First-principles data

spinel Y2CdS4 [Fd-3m]; PBE; calculated smallest direct gap: 1.125 eV
ilmenite-type ZnSnO3 [R-3]; LDA; calculated smallest direct gap: 1.522 eV [expt.: band gap = 3.7 eV (powder, optical absorption)]